Calculated properties

RhCoCuAl (F-43m) | GGA-PBE | net magnetization: 0.27 μB/atom
triclinic Sr2La2V4O11 (P1, #1) | PBE+U | net magnetization: 0.00 μB/atom
orthorhombic Hf2TiWO8 (Pmmm, #47), uniaxial [100] strain of +2.4% | GGA-PBEsol (remark: doubtful) | net magnetization: 0.09 μB/atom
VSe2, two-dimensional crystal | WC | net magnetization: 0.26 μB/atom
hexagonal BaZrNi10 (P6/mmm, #191) | GGA-PBE | net magnetization: 0.26 μB/atom
cubic KEuHfCrO6 (F-43m, #216) | PBE+U | net magnetization: 0.80 μB/atom
monoclinic VSnTe4 (P2/m, #10) | DFT-LDA | net magnetization: 0.00 μB/atom
PdNi3 (Pmmm) | DFT-LDA | net magnetization: 0.54 μB/atom; vs lab value: Ni0.75Pd0.25 (alloy, Fm-3m): saturation moment per atom 0.59 μB
tetragonal GdPt2GeSi (P4/nmm, #129) | PBE+U | net magnetization: 1.45 μB/atom
cubic Re2CoSi (F-43m, #216), same cell size and shape as Mn2CoSi | HSE03 | net magnetization: 0.49 μB/atom
cubic KLaNbRuO6 (F-43m, #216), uniaxial [111] strain of +1.5% | r2SCAN meta-GGA (remark: doubtful) | net magnetization: 0.10 μB/atom
orthorhombic HfNiP (Pnma, #62) | GGA-PBE | net magnetization: 0.00 μB/atom
CaCu5-type LaNi5 | DFT-LDA | net magnetization: 0.15 μB/atom
orthorhombic Y3CrO6 (Cmc2_1, #36) | PBE+U | net magnetization: 0.30 μB/atom
MnO2 (P42nm), at 12 GPa | r2SCAN meta-GGA | net magnetization: 0.00 μB/atom
cubic GdPt4In (F-43m, #216), biaxial ε_∥ = -0.75%, (001) plane | GGA-PBEsol | net magnetization: 1.16 μB/atom